Computed values

ZrNb2VN4 (P2/m), spins ferromagnetic; DFT-PBEsol; calculated band gap: 0.00 eV
CrIr3 (Pm-3m); DFT-PBEsol; net magnetic moment μ: 0.28 μB/atom
CdGe2ZnO4 (Imm2); rev-vdW-DF2; V/N: 14.3 Å3/atom
Sc₂Au₂Cd₃ (C2/m); DFT-PBEsol (remark: doubtful: it relaxed to a cell whose proportions differ from the given one's by over 8%); E_f: -0.49 eV atom⁻¹
Si3GeC6 (Cm); DFT-HSE06; photon energy at which the absorption coefficient reaches 10 μm⁻¹: 4.274 eV; reflectivity R(λ = 589 nm): 22.07 %; n(589 nm): 2.772; extinction coefficient at 589 nm: 0.018; n(193 nm): 3.651; extinction coefficient at 193 nm: 1.061
Hg₄Zn₃Se₂Te₅ (R3m); DFT-r2SCAN; E_f: -0.35 eV atom⁻¹
cubic Na₃SbSe₄, at p = 4.5 GPa; GW (G0W0 from PBE); calculated band gap: 1.75 eV
GaAlPAs (Pmm2); DFT-PBEsol; lowest q = 0 optical phonon frequency ν_opt (minus sign if imaginary): 93.14 cm^-1; average high-frequency dielectric constant: 10.44; direction-averaged n(0): 3.231
Y₃Co₇Ru₂ (R3̄m); MACE-MPA-0 (machine-learned potential); incompressibility: 136 GPa
KTaO₃ (Pm3̄m), -1% equibiaxial strain in (110); DFT-PBEsol; V/N: 12.5 Å3/atom; vs experiment: unstrained KTaO3 (Pm-3m): volume 12.69 Å³/atom (298 K, diffraction)
WSb₂ (I4/mcm); PET-OMAD-S (machine-learned potential); V/N: 20.5 Å3/atom
La₃Mg₄Y (P4/mmm); DFT-r2SCAN; c44: 37.23 GPa; Hill-averaged Poisson ratio: 0.249